Q: What does GGA-PBEsol give for trigonal intermetallic Co3Pd2Ni3 (No. 156)?
A: The DOS within ~0.2 eV of E_F is 1.150 states/eV per atom, the spin polarization near E_F is -70.58 % and the largest atomic spin magnetic moment is 1.855 Bohr magnetons.

Task: estimate the GGA-PBEsol result for tetragonal yttrium lutetium antimonide (YLuSb) (No. 129).
Answer: incompressibility 70 GPa

Task: estimate the rVV10 result for triclinic C6H12N4O8Si (No. 2).
Answer: unit-cell parameter a 6.991 angstrom, lattice parameter b 7.309 angstrom, c lattice constant 12.35 angstrom, mass per unit volume 1.615 g/cm^3 and avg. NN distance r_NN 1.174 angstrom
As measured, C6H12N4O8Si (P-1) has a = 7.224, b = 7.411, c = 12.281 Å (single crystal, 173 K, single-crystal X-ray diffraction, on the paper's own axes).

Task: estimate the MS2 result for monoclinic GeH2F2 (No. 12) (remark: doubtful).
Answer: direction-averaged hole mass m_h (harmonic mean) 2.280 m₀

Task: estimate the PET-OMat-S (machine-learned potential) result for tetragonal intermetallic Mn3Ni (No. 139).
Answer: lowest zone-center optical phonon frequency (negative if imaginary) 158.1 1/cm

Task: estimate the rVV10 result for trigonal TaWSSe3 (No. 164).
Answer: formation energy -0.67 eV/atom

Task: estimate the r2SCAN+rVV10 result for orthorhombic lead tin sulfide (Pb2SnS3) (No. 38).
Answer: unit-cell parameter a 12.57 angstrom, lattice parameter b 4.113 angstrom, c lattice constant 11.69 angstrom, mass per unit volume 6.918 g/cm^3, avg. NN distance r_NN 2.652 angstrom and minimum first-shell coordination distance d_min of Sn 2.532 angstrom

Q: What does GGA-PBEsol give for tetragonal intermetallic RhCo4Ga5 (No. 123)?
A: The theoretical bandgap is 0.00 eV.

Task: estimate the GGA-PBEsol result for hexagonal BaAlBO3F2 (No. 176).
Answer: electron band mass 0.45 m₀

Q: What does WC give for rhombohedral CdPb3S3Se (No. 160) (remark: doubtful: it includes the strain energy of another functional's geometry)?
A: The formation energy is -0.61 eV/atom.

Q: What does GGA-PBEsol give for Mo3Co4Ni5 (P4/mmm) (-2.25% uniaxial strain along [110], other dimensions held)?
A: The DOS within ~0.4 eV of E_F is 1.240 states/eV per atom, the total energy per atom referenced to zero strain is 8.254 meV per atom and the uniaxial normal stress (compression negative) is -10.69 GPa.

Q: What does r²SCAN give for MoZrTi2O8 (P422)?
A: The V/N is 10.2 A^3/atom.